{"formula": "In", "sg": "I4/mmm", "case": "+2% uniaxial strain along [001]", "xc": "DFT-PBEsol", "theoretical band gap [eV]": 0.00, "experimental value": "unstrained In (I4/mmm): band gap 0 eV (a metal, no gap)"}
{"formula": "AlCuTe4Zn2", "sg": "Ama2", "xc": "r2SCAN0", "theoretical band gap [eV]": 2.39}
{"formula": "Ni2SnZr", "sg": "P6_3/mmc", "case": "on the lattice of ZrNi2Ge", "xc": "DFT-r2SCAN", "theoretical band gap [eV]": 0.00, "experimental value": "unstrained Ni2SnZr (Heusler, Fm-3m): band gap 0 eV (a metal, no gap)"}
{"formula": "CaF4H2", "sg": "Fddd", "xc": "DFT-HSE06", "theoretical band gap [eV]": 10.00}
{"formula": "CS2", "sg": "P6_3/mmc", "xc": "rev-vdW-DF2", "theoretical band gap [eV]": 0.00}
{"formula": "Hf3S4Se2", "case": "2D sheet", "xc": "HSE06@PBE", "theoretical band gap [eV]": 1.57}
{"formula": "Na2TlInBr4", "sg": "Imma", "xc": "DFT-HSE06", "theoretical band gap [eV]": 3.21}
{"formula": "CuW", "sg": "Pmma", "xc": "DFT-HSE06", "theoretical band gap [eV]": 0.00}
{"formula": "C2N4O4S3", "sg": "C2/c", "case": "at 4.5 GPa", "xc": "r2SCAN+D3(BJ)", "theoretical band gap [eV]": 1.61}
{"formula": "RbCrI3", "sg": "C2/m", "xc": "DFT-HSE06", "theoretical band gap [eV]": 2.05}
{"formula": "Pb4SiC5", "sg": "R3m", "xc": "DFT-HSE06", "theoretical band gap [eV]": 0.00}
{"formula": "Cd3STe2", "sg": "Imm2", "xc": "evGW@r2SCAN", "theoretical band gap [eV]": 1.71}
{"formula": "N", "sg": "R-3c", "case": "at 1 GPa", "xc": "RS-DDH", "theoretical band gap [eV]": 13.07, "experimental value": "N2 (Pa-3): optical gap 8.5 eV (film, 6 K, VUV absorption)"}
{"formula": "La2RbSe4Tl", "sg": "P-6m2", "xc": "DFT-HSE06", "theoretical band gap [eV]": 2.70}
{"formula": "C6FI2N3O6", "sg": "C2", "case": "+2% uniaxial strain along [001]", "xc": "N12", "theoretical band gap [eV]": 1.96}
{"formula": "AgAlMgSe3", "sg": "Cm", "case": "-1% uniaxial strain along [010]", "xc": "GW (G₀W₀@HSE06)", "theoretical band gap [eV]": 2.39}